Simulation summary

LDA gives Li$_{8}$SnGeO$_{8}$ in Amm2 a theoretical smallest valence-to-conduction band gap at the same k-point of 3.280 eV. HSE06+D3 gives HfSe3 in P21/m (+1.5% uniaxial strain along [010]) a theoretical smallest valence-to-conduction band gap at the same k-point of 1.471 eV, an E$_{strained}$ − E$_{unstrained}$ of 2.422 meV atom⁻¹ and a uniaxial stress σ (positive in tension) of 1.915 GPa. GLLB-SC predicts that tetragonal SrZrO$_{3}$ (at a pressure of 6 GPa) has a theoretical smallest valence-to-conduction band gap at the same k-point of 6.955 eV. HSE06+D3 gives SnPt$_{2}$SSe$_{5}$ in P3m1 (under biaxial strain of -3.6% in the (0001) plane) a theoretical smallest valence-to-conduction band gap at the same k-point of 1.815 eV, an E$_{strained}$ − E$_{unstrained}$ of 33.12 meV atom⁻¹ and a ⟨σ$_{∥}$⟩ (tension positive) of -6.648 GPa. HSE06 gives the Ta-Ir-Bi compound Ta$_{4}$Ir$_{5}$Bi$_{5}$ in I$\bar{4}$ (remark: doubtful: two programs disagree under PBEsol) a theoretical smallest valence-to-conduction band gap at the same k-point of 1.782 eV. HSE06 predicts that HfTiGe$_{2}$O$_{8}$ in Imm2 (under biaxial strain of +0.75% in the (001) plane) has a theoretical smallest valence-to-conduction band gap at the same k-point of 3.450 eV, an E$_{strained}$ − E$_{unstrained}$ of 1.319 meV atom⁻¹ and a ⟨σ$_{∥}$⟩ (tension positive) of 2.779 GPa. evGW0@r2SCAN gives Cu4ZrSnS6 in Cm a theoretical smallest valence-to-conduction band gap at the same k-point of 0.527 eV. PBEsol predicts that NaHgN$_{3}$O$_{6}$ in R3 has a theoretical smallest valence-to-conduction band gap at the same k-point of 1.587 eV. HSE06+D3 predicts that AgNCO in Cmcm (at a pressure of 6 GPa) has a theoretical smallest valence-to-conduction band gap at the same k-point of 3.349 eV. mBJ predicts that Rb3TcO4 in I-42m (-1% uniaxial strain along [100]) has a theoretical smallest valence-to-conduction band gap at the same k-point of 1.802 eV. HSE06 predicts that K$_{2}$PdS$_{2}$ (potassium palladium sulfide) in Cmc2$_{1}$ has a theoretical smallest valence-to-conduction band gap at the same k-point of 2.745 eV and a median photon energy hν for optical transitions of 6.158 eV. DD-r2SCANH predicts that Na2Ba2UO2S4 in P-1 (+3.6% uniaxial strain along [001]) has a theoretical smallest valence-to-conduction band gap at the same k-point of 3.344 eV. OFR2 predicts that PbGe$_{4}$O$_{9}$ in C2 (uniaxial strain ∥ [100]: +3.6%) has a theoretical smallest valence-to-conduction band gap at the same k-point of 3.805 eV. HSE06+D3 predicts that β-InSe (uniaxial strain ∥ [0001]: -2%) has a theoretical smallest valence-to-conduction band gap at the same k-point of 1.119 eV. Experiment gives unstrained InSe (P63/mmc) a band gap of 1.34 eV (single crystal, 17 K, optical absorption edge). B3PW91 predicts that CsNaMg$_{2}$P$_{2}$ (cesium sodium magnesium phosphide) in P4mm has a theoretical smallest valence-to-conduction band gap at the same k-point of 2.363 eV. Hartree-Fock gives C$_{24}$H$_{18}$N$_{6}$ in P$\bar{1}$ (under biaxial strain of +2.4% in the (010) plane) a theoretical smallest valence-to-conduction band gap at the same k-point of 5.444 eV. HSE06 predicts that CuHg$_{2}$GaTe$_{4}$ (copper mercury gallium telluride) in I$\bar{4}$2m has a theoretical smallest valence-to-conduction band gap at the same k-point of 0.532 eV. HSE06 predicts that CaO$_{2}$ (calcium oxide) in Pa$\bar{3}$ has a theoretical smallest valence-to-conduction band gap at the same k-point of 5.798 eV and a m$_{h}$* (harmonic average over directions) of 1.932 m₀. SCAN predicts that InBN2 in R3m (on the lattice of GaBN2) has a theoretical smallest valence-to-conduction band gap at the same k-point of 1.910 eV. PBEsol predicts that CdS (cadmium sulfide) in R3m (at a pressure of 4.5 GPa) has a theoretical smallest valence-to-conduction band gap at the same k-point of 1.194 eV. Experimentally, CdS (greenockite, P63mc) at ambient pressure has a band gap of 2.4 eV. PBEsol predicts that Hg$_{2}$Zn$_{5}$S$_{7}$ (mercury zinc sulfide) in I$\bar{4}$m2 (under biaxial strain of -1% in the (001) plane) has a theoretical smallest valence-to-conduction band gap at the same k-point of 0.734 eV. DSH predicts that 8H-ZnS in P63mc (+2.4% biaxial strain in the (11-20) plane) has a theoretical smallest valence-to-conduction band gap at the same k-point of 3.527 eV. When unstrained ZnS (8H, P63mc) is measured, the band gap is 3.83 eV. LAK gives Cs$_{2}$PdCdBr$_{6}$ (cesium palladium cadmium bromide) in I4/mmm a theoretical smallest valence-to-conduction band gap at the same k-point of 1.001 eV. PBEsol predicts that Mg$_{2}$SnBeSe$_{4}$ (magnesium tin beryllium selenide) in C2/m has a theoretical smallest valence-to-conduction band gap at the same k-point of 1.300 eV.